{"formula": "Zn7Se2S4Te", "sg": "Cm", "xc": "DFT (PBEsol)", "volume [Å³/atom]": 21}
{"formula": "Cu₂Ti", "sg": "Cmcm", "xc": "TM", "volume [Å³/atom]": 13}
{"formula": "Pd₂RaBa₃O₆", "sg": "C2", "xc": "DFT (PBEsol)", "volume [Å³/atom]": 17}
{"formula": "bcc indium", "xc": "DFT (PBEsol)", "volume [Å³/atom]": 26, "lab value": "In (I4/mmm): volume = 26.02 Å³/atom (diffraction)"}
{"formula": "AlNi₂Si₂", "sg": "P3̄m1", "xc": "hybrid DFT (HSE06)", "volume [Å³/atom]": 12}
{"formula": "Sn₂Ru₂LaSc", "sg": "P4mm", "xc": "DFT (PBEsol)", "volume [Å³/atom]": 23}
{"formula": "tin monophosphide (SnP)", "sg": "R3̄m", "xc": "r2SCAN+D3(BJ)", "volume [Å³/atom]": 27}
{"formula": "CuAuSrSi₂", "sg": "I4̄m2", "case": "-0.8% [001] uniaxial strain", "xc": "PET-OMAD-S (machine-learned potential)", "volume [Å³/atom]": 18}
{"formula": "AgCNS", "sg": "Pnnm", "case": "-0.75% biaxial strain in the (001) plane", "xc": "DFT (PBEsol)", "volume [Å³/atom]": 20, "lab value": "unstrained AgCNS (Pnnm): volume = 20.16 Å³/atom (diffraction)"}
{"formula": "cesium cyanide (CsCN)", "sg": "Pmmn", "xc": "optB88-vdW", "volume [Å³/atom]": 30}
{"formula": "V₂WTaS₈", "sg": "Pmm2", "case": "ε_biax = +1.6% in the (010) plane", "xc": "HSE06+D3(BJ)", "volume [Å³/atom]": 18}
{"formula": "Ru₂LaSi₂N", "sg": "I4/mmm", "xc": "DFT (r2SCAN)", "volume [Å³/atom]": 16}
{"formula": "Ag₂LiSbS₄", "sg": "I4̄", "case": "-0.5% [110] uniaxial strain", "xc": "SOGGA11", "volume [Å³/atom]": 26}
{"formula": "TiNbZrN₃", "sg": "P6₃22", "xc": "hybrid DFT (HSE06)", "volume [Å³/atom]": 11}
{"formula": "NiRu₂", "sg": "I4/mmm", "xc": "hybrid DFT (HSE06)", "volume [Å³/atom]": 12}
{"formula": "CuSi", "sg": "Immm", "case": "P = 7.5 GPa", "xc": "hybrid DFT (HSE06)", "volume [Å³/atom]": 13}